Task: estimate the PET-OMAD-S (machine-learned potential) result for GaAlP2 in P3m1, no. 156 (at p = 2 GPa) (remark: without LO-TO splitting).
Answer: highest optical phonon frequency at Γ 449 cm^-1

Task: estimate the PW91 result for HgSiBi2 in P3m1, no. 156 (remark: doubtful: it includes the strain energy of another functional's geometry).
Answer: E_form 0.37 eV/atom

Experimentally, unstrained InGaO3 (P63/mmc) has a volume of 11.42 Å³/atom (diffraction).
Task: estimate the PBE result for InGaO3 in R32 (-2.25% biaxial strain in the (10-10) plane).
Answer: atomic volume 11.4 A^3/atom

Task: estimate the PBE result for SbNb2PO10 in Pm, no. 6.
Answer: E_form -1.98 eV/atom

Task: estimate the LDA result for InCuAu2Sn2 in Immm.
Answer: calculated energy band gap 0.00 eV

Task: estimate the PET-OMat-S (machine-learned potential) result for HfCoSi in F-43m, no. 216.
Answer: atomic volume 16.1 A^3/atom

Q: What does PBEsol give for Ge3C in P3m1, no. 156 (uniaxial strain ε = -1.6% along [11-20])?
A: The mean lateral strain ε_lat is 0.414 %.

Q: What does HSE06@PBE give for bromine trifluoride in Cmc2_1, no. 36 (uniaxial strain ε = +1% along [001])?
A: The calculated E_g^dir is 4.285 eV.